Crystal  Symmetry  Theory  Remark  Result  measured
GaTeS3  P21/c  r²SCAN+rVV10  -  bulk modulus 22 GPa  -
intermetallic LaNbRh₂Bi₂  Pmn2₁  r2SCAN  -  electron mass (along b) 0.48 m_e; electron mass (along a) 0.55 m_e; electron mass (along c) 1.0 m_e  -
Tl  Fm-3m  r2SCAN  -  volume 29.8 Å³ per atom  Tl (P63/mmc): volume 28.04 Å³/atom (5 K, diffraction)
C6H8Mn3O10P2  P21/c  r²SCAN+rVV10  -  other spins edge below the valence band top 0.75 eV; other spins edge above the conduction band bottom 0.11 eV  -
intermetallic Zn₂₈In  I-43m  r2SCAN  -  nearest neighbours (Zn–Zn) 2.56 Å; nearest neighbours (Zn–In) 3.01 Å  -
MoTl₂OF₅  I4mm  r²SCAN+U+rVV10  -  nearest neighbours (Mo–O) 1.71 Å; nearest neighbours (Mo–F) 1.96 Å; nearest neighbours (Tl–F) 2.88 Å  -
LaGdO2Br2  P4mm  r²SCAN+rVV10  -  electron effective mass 46.00 electron masses  -
SrCuSb  P-6m2  r²SCAN+rVV10  -  volume 25.9 Å³ per atom  -
RbPbScF6  Imma  r2SCAN  -  energy above hull 52 meV/atom; cohesive energy 4.83 eV/atom; density 4.62 g/cm³; formation energy with spin-orbit coupling -3.358 eV/atom  -
CsTcO₄NCl  P2₁2₁2₁  r2SCAN  -  distance to the next valence band 0.00 eV  -
calcium platinum gold boride (CaPt₃AuB)  P6/mmm  r2SCAN  -  states at Fermi level with spin-orbit coupling 0.26 per eV per atom  -
rubidium strontium osmium oxide (Rb₂SrOs₂O₇)  I4/mmm  r2SCAN  -  energy above hull 12 meV/atom; cohesive energy 5.02 eV/atom; density 7.30 g/cm³; formation energy with spin-orbit coupling -1.740 eV/atom  -
AgIn2Ga  P4/mmm  r2SCAN  -  permittivity at 633 nm (ε1) -39; permittivity at 633 nm (ε2) 22  -
Y₄N₂Te₂Se  C2/m  r2SCAN  -  field gradient Vzz (Se) -7.29 ×10²¹ V/m²; field gradient's asymmetry (Se) 0.81  -
lanthanum vanadium fluoride (LaVF₅)  C2/c  r²SCAN+U  -  field gradient Vzz (La) -9.40 ×10²¹ V/m²; field gradient's asymmetry (La) 0.28; quadrupole coupling size (La) 46.8 MHz; highest NQR line (La) 9.96 MHz; field gradient Vzz (V) -3.01 ×10²¹ V/m²; field gradient's asymmetry (V) 0.48  -
cobalt silicide (CoSi)  Pnma  r2SCAN  -  formation energy -0.43 eV per atom  CoSi (FeSi type, P213): formation enthalpy -24 kcal/mol
intermetallic Ti₂Ni₃PdAl₂  P-4m2  r2SCAN  -  colour CIELAB (L*) 74; colour CIELAB (a*) 0.00; colour CIELAB (b*) -2; colour CIELAB (C*) 2  -
YbCuBi  P63/mmc  r2SCAN  -  elastic constant (C11) 117 GPa; elastic constant (C12) 61.0 GPa; elastic constant (C13) 31.6 GPa; elastic constant (C33) 54.3 GPa; elastic constant (C44) 32.9 GPa  -
Tl2CaCl3F  Immm  r²SCAN+rVV10 shifted to the HSE06 gap  -  refractive index at 589 nm (along a) 1.95; refractive index at 589 nm (along b) 1.96; refractive index at 589 nm (along c) 1.97  -
IrRbTeO₆  P312  r²SCAN shifted to the HSE06 gap  -  refractive index at long wavelengths 2.14; electronic permittivity 4.59; refractive index at 589 nm 1.56; birefringence at long wavelengths 0.384; birefringence at 589 nm 0.471; onset of direct absorption at 1 per μm 1.81 eV  -
C₁₈H₁₀Cl₂N₂O₂  P-1  r²SCAN+rVV10  -  elastic constant (C45) 1.3 GPa; elastic constant (C46) 1.7 GPa; elastic constant (C56) 1.2 GPa  -
BaPdI₄O₁₂  P1  r²SCAN shifted to the HSE06 gap  -  refractive index at long wavelengths 1.96; electronic permittivity 3.85; refractive index at 589 nm 2.01; birefringence at long wavelengths 0.170; birefringence at 589 nm 0.190; Abbe number 27  -
intermetallic Mn₂PdAu₃  Cmmm  r2SCAN  -  bulk modulus 136 GPa  -
intermetallic MgTi₅Pt₆  Immm  r2SCAN  -  magnetic moment 0.00 μB per atom  -
thallium calcium fluoride (Tl₄Ca₃F₁₀)  I4/mmm  r²SCAN+SOC  -  r2SCAN gap with the coupling 4.27 eV  -
AmS2  P21/c  r2SCAN  -  volume 21.3 Å³ per atom  -
C₄H₉CdCl₃N₂O  P2₁/c  r²SCAN+rVV10  -  field gradient Vzz (Cd) 2.25 ×10²¹ V/m²; field gradient's asymmetry (Cd) 0.75; field gradient Vzz (O) -12.9 ×10²¹ V/m²; field gradient's asymmetry (O) 0.82; quadrupole coupling size (O) 8.00 MHz; highest NQR line (O) 2.18 MHz  -
KFeH4P4O14  P-1  r²SCAN+U+rVV10  -  magnetic moment 0.00 μB per atom  -
Sr3BiO6  R-3  r2SCAN  metallic, and in good metals electrons carry most of the heat  bulk over shear modulus 3.28; longitudinal sound speed 4.68 km/s; transverse sound speed 2.18 km/s; mean sound speed 2.45 km/s; Debye temperature 281 K; minimum lattice thermal conductivity 0.75 W/(m K)  -
cubic PbF₂  -  r2SCAN  -  energy above hull 0.0 meV/atom; cohesive energy 4.08 eV/atom; density 7.84 g/cm³; formation energy with spin-orbit coupling -2.428 eV/atom  density 7.68 g/cm³ (cubic), formation enthalpy -161.6 kcal/mol (β, 298 K); PbF2 (phase not stated): cohesive energy 3.51 eV per atom (heats of formation)
scandium cobalt boride (ScCoB₂)  Pnma  r2SCAN  -  mean interband ε2 from 800 to 2500 nm 28  -
intermetallic La₂RhCu  Amm2  r2SCAN  -  permittivity at 633 nm (ε1) -3.2; permittivity at 633 nm (ε2) 20  -